Formula & Symmetry & System & Theory & Calculated VBM–CBM gap [eV] & observed \\
\hline
SnGeO$_{4}$(0 1 0) surface & Cmmm & d$_{slab}$ = 6.6 Å & PBE0@PBE & 3.60 & - \\
Al2GaB3N3P3 & P31m & (10-10) surface, 14.3 Å film & PBE0@PBE & 2.80 & - \\
behierite (BTaO$_{4}$) & - & (1 1 0) surface, d$_{slab}$ = 8.8 Å & HSE06@PBE & 5.33 & - \\
trigonal LiNbO$_{3}$(11-20) surface & - & d$_{slab}$ = 5.2 Å & DFT (PBE) & 3.58 & bulk LiNbO3 (R3c): optical gap 3.7 eV (298 K) \\
hexagonal diamond (C) & - & (0001) surface, H-terminated 8.3 Å slab & DFT (r2SCAN) & 2.91 & C (diamond, Fd-3m): band gap 5.47 eV (undoped) \\
ThOSe & P4/nmm & - & HSE03 & 1.43 & band gap 1.65 eV (single crystal, single-crystal optical absorption) \\
FeCoAs$_{2}$ & Pmn2$_{1}$ & - & DFT (PBE) & 0.00 & - \\
ScAlO$_{3}$(11-20) surface & R3c & d$_{slab}$ = 10.1 Å & DFT (PBE) & 3.86 & - \\
matlockite-type BaFI(1 0 0) surface & P4/nmm & d$_{slab}$ = 9.2 Å & HSE06@PBE & 4.59 & - \\
AlNbO$_{4}$(0 1 0) surface & Pbcn & d$_{slab}$ = 5.6 Å & hybrid DFT (HSE06) & 5.48 & - \\
In$_{2}$ClBr & Amm2 & two-dimensional structure, thickness 1 layer & HSE06@PBE & 3.08 & - \\
orthorhombic GeS & Pnma & two-dimensional structure, thickness 1 layer & rev-vdW-DF2 & 1.59 & GeS (Pnma): band gap 1.6 eV (nanostructure, 60 layers, absorption edge) \\
WMoS$_{3}$Se & Pm & two-dimensional structure, 2-layer-thick film & HSEsol & 1.57 & - \\
ilmenite CdSnO$_{3}$(11-20) surface & - & d$_{slab}$ = 8.2 Å & revPBE & 1.30 & bulk CdSnO3 (ilmenite, R-3): band gap 3.07 eV \\
α-Rh$_{2}$O$_{3}$ & - & - & optB88-vdW & 0.74 & optical gap 1.22 eV (Rh2O3-I, corundum, indirect, weak transition near 830 nm, reflectance) \\
Ta$_{2}$O$_{5}$(0 1 0) surface & Cmmm & d$_{slab}$ = 6.5 Å & PBE0@PBE & 4.49 & bulk Ta2O5 (phase not stated): band gap 3.9 eV \\
SrCaF4 & P4/mmm & (101) surface, 12.9 Å film & DFT (PBEsol) & 6.51 & - \\
AgAl(11-20) surface & P-6m2 & d$_{slab}$ = 4.4 Å & DFT (PBEsol) & 0.00 & - \\
KSn$_{3}$P$_{3}$ & Pnma & - & DFT (PBE) & 1.07 & - \\
MoGeSi & I4mm & (100) surface, 11.4 Å film & DFT (PBEsol) & 0.00 & - \\
YInN2 & P4/nmm & - & rSCAN & 1.14 & - \\
Na$_{2}$Pt$_{4}$Se$_{3}$S$_{3}$ & Cm & - & DFT (PBE) & 0.85 & - \\
NbWS$_{4}$ & C2/m & two-dimensional structure, thickness 1 layer & DFT-LDA & 0.00 & - \\
W2GeSi3 & P4mm & (110) surface, 6.9 Å film & DFT (r2SCAN) & 0.00 & - \\